Computed values

* Co3PdN [Pm-3m]: DFT (PBEsol) density of states within about 0.4 eV of the Fermi level 1.096 states/eV per atom, spin polarisation near the Fermi level -57.08 %, largest spin moment on one atom 1.486 μB; vs experimental value: Co3PdN (Pm-3m): ordered moment 1.2 μB (film, for Co, magnetometry)
* tetragonal ZrCuGeAs [P4/nmm, #129], Si_Ge defect, Si doping level: 12.5%: r2SCAN meta-GGA density of states within about 0.4 eV of the Fermi level 0.160 states/eV per atom
* PbTe2 [I4/mcm], Br substituting for Te, 1 in 16: rSCAN density of states within about 0.4 eV of the Fermi level 0.206 states/eV per atom
* Ti4VC2N3 [R3m]: SOGGA11 density of states within about 0.4 eV of the Fermi level 0.410 states/eV per atom
* tetragonal Ti-Cu-Al compound TiCu2Al [P4mm, #99], V_Ti× defect (site 2 of 3), 48-atom host supercell: vdW-DF2 density of states within about 0.4 eV of the Fermi level 0.603 states/eV per atom
* orthorhombic ordered W0.25Mo0.75C [Pmn21, #31]: r²SCAN+SOC density of states within about 0.4 eV of the Fermi level 0.198 states/eV per atom
* tetragonal Cr-Ga-Al compound CrGaAl2 [I4/mmm, #139], Ti_Cr defect, 1/8 substitution: r2SCAN meta-GGA density of states within about 0.4 eV of the Fermi level 0.302 states/eV per atom, spin polarisation near the Fermi level -11.98 %, largest spin moment on one atom 2.792 μB
* monoclinic lanthanum platinum germanide (La2Pt2Ge3) [P21/m, #11], Y_La defect (9-fold site), 1/8 substitution: r²SCAN+SOC density of states within about 0.4 eV of the Fermi level 0.389 states/eV per atom
* cubic strontium copper oxide (SrCu3O4) [Pm-3n, #223], Sb_Cu defect, 1/12 substitution: HSE06 hybrid DFT density of states within about 0.4 eV of the Fermi level 0.245 states/eV per atom
* PtAuAgZn [P4mm], Mn substituting for Pt, 1 in 8: r2SCAN meta-GGA density of states within about 0.4 eV of the Fermi level 0.285 states/eV per atom, spin polarisation near the Fermi level -5.77 %, net spin moment of the cell 4.366 μB, largest spin moment on one atom 4.248 μB
* tetragonal Fe-Co-Pt compound Fe6CoPt [I4/mmm, #139], Au_Pt defect, 1/4 substitution: DFT (PBEsol) density of states within about 0.4 eV of the Fermi level 0.780 states/eV per atom, spin polarisation near the Fermi level -36.34 %, net spin moment of the cell 71.95 μB, largest spin moment on one atom 2.749 μB
* tetragonal Rh-In compound Rh3In [I4/mmm, #139], Tl_In defect, 1/8 substitution: SOGGA density of states within about 0.4 eV of the Fermi level 1.073 states/eV per atom